Calculated properties

DFT (LDA) gives ordered Ga0.4Al0.6P0.4As0.6 (No. 160) (+3% uniaxial strain along [1-100], other dimensions held) a hole mass (harmonic mean over directions) of 0.184 m_e.
SevenNet-0 (machine-learned potential) predicts that CdGa2O4 spinel has a volume of 11.9 Å³/atom.
r2SCAN+rVV10 predicts that BP (No. 216) (on the lattice of BAs) has a mean electron effective mass of 0.31 m_e. When unstrained BP (zincblende, F-43m) is measured, the electron mass is 0.67 m_e (300 K).
DFT-PBE gives YScInN3 (P-3m1) (+3% biaxial strain in the (0001) plane) a strain normal to the (0001) plane of -1.475 %.
DFT-PBEsol gives 2H-SiC (No. 186) (started as wurtzite) an energy relative to the P63mc (form 1) structure of 3.35 meV/atom.
DFT-PBEsol predicts that PtCu3 intermetallic (No. 12) has a volume of 12.4 Å³/atom.
PET-OMAD-S (machine-learned potential) gives β-Si3N4 (+0.8% biaxial strain in the (0001) plane) a volume of 10.6 Å³/atom. Experiment gives unstrained Si3N4 (P63/m) a volume of 10.39 Å³/atom (200 K, diffraction).
DFT (LDA) gives ordered In0.5Ga0.5Te (No. 186) a formation energy of -0.28 eV/atom.
MACE-MPA-0 (machine-learned potential) predicts that ordered NaTa0.5Nb0.5O3 (No. 148) has an elastic constant C44 of 24.41 GPa, a Poisson's ratio (Hill average) of 0.326, a longitudinal speed of sound in a polycrystal of 6.026 km/s, a transverse speed of sound in a polycrystal of 3.060 km/s and an elastic Debye temperature of 442.2 K.
PW91 predicts that cubic SrTiO3 (Pm-3m) (at 3 GPa) (remark: doubtful) has a hole mass (harmonic mean over directions) of 1.108 m_e.
DFT-PBE predicts that La2Au3Sb (lanthanum gold antimonide) (No. 25) (+0.5% biaxial strain in the (001) plane) has a lattice constant a of 4.009 Å, a lattice constant b of 4.657 Å, a lattice constant c of 8.401 Å, a density of 10.49 g/cm³, a mean distance to the nearest neighbour of 2.938 Å and a shortest distance from Sb to its first shell of neighbours of 2.747 Å.
DFT-PBEsol predicts that FeCo2 intermetallic (No. 187) (+2.4% biaxial strain in the (0001) plane, other dimensions held) has a mean distance to the nearest neighbour of 2.456 Å and a shortest distance from Co to its first shell of neighbours of 2.434 Å.